| Compound | Symmetry | Case | Theory | Remark | Result | experiment |
|---|---|---|---|---|---|---|
| orthorhombic HfZn<sub>5</sub> | Cmmm, orthorhombic | - | PBEsol | - | density of states within about 0.2 eV of the Fermi level 0.342 states/eV per atom | - |
| monoclinic KNa<sub>5</sub>H<sub>4</sub>F<sub>2</sub> | Cm, monoclinic | - | HSE06 | doubtful: it includes the strain energy of another functional's geometry | energy of mixing from K3H2F and Na3H2F in the P-3m1 structure 25.38 meV/atom | - |
| CaF2-type platinum dialuminide | - | -3.6% uniaxial strain along [001] | HSE06 | - | lowest optical phonon at the zone centre (negative if imaginary) 238.8 cm⁻¹ | - |
| ZnHfN2 | I-42d | - | DD-r²SCANH | - | calculated smallest direct gap 4.096 eV | - |
| tetragonal Au<sub>3</sub>InSb<sub>2</sub> | I4/mmm, tetragonal | - | SG4 | - | volume 22.4 Å³ per atom | - |
| Zn2HfSnO6 | P21/c | - | PBEsol | doubtful: the cell and its end members may not have kept one structure | energy of mixing from ZnHfO3 and ZnSnO3 in the Pnma structure 0.415 meV/atom | - |
| rhombohedral ZnHgTi<sub>2</sub>O<sub>6</sub> | R3, rhombohedral | - | LDA | - | hole mass (harmonic mean over directions) 1.393 m_e | - |
| hexagonal TiHfCAs | P6<sub>3</sub>mc, hexagonal | - | HSE06 | - | formation energy -1.04 eV per atom | - |
| tetragonal AgInGeO<sub>4</sub> | I-4, tetragonal | - | r²SCAN+D3(BJ) | doubtful | mean electronic relative permittivity 3.628; long-wavelength refractive index (mean over directions) 1.905 | - |
| cubic Ba<sub>2</sub>MgSeO<sub>6</sub> | Fm-3m, cubic | - | M06 | - | calculated band gap 3.62 eV | - |
| fluorite-type lanthanum dihydride | - | - | r²SCAN+SOC | - | calculated band gap 0.00 eV | band gap = 0 eV (metallic, no gap) |
| bct elemental silicon | I4/mmm, tetragonal | +1.5% uniaxial strain along [001] | PBEsol | - | energy relative to the unstrained cell 2.394 meV/atom; uniaxial stress, positive in tension 2.392 GPa | - |
| tetragonal LaNi<sub>2</sub>P<sub>2</sub> | I4/mmm, tetragonal | - | r²SCAN+SOC | - | density of states within about 0.2 eV of the Fermi level 0.391 states/eV per atom | - |
| tetragonal LuY<sub>4</sub> | I4/m, tetragonal | - | HSE06 | doubtful: it includes the strain energy of another functional's geometry | formation energy 0.07 eV per atom | - |
| In3Zn2Sn | P4/mmm | on the lattice of Mg3Zn2Sn | r2SCAN | - | density of states within about 0.2 eV of the Fermi level 0.388 states/eV per atom | - |
| GaAlB2P4 | Amm2 | -1% biaxial strain in the (001) plane | r2SCAN | without LO-TO splitting | highest zone-center phonon frequency 686 cm⁻¹ | - |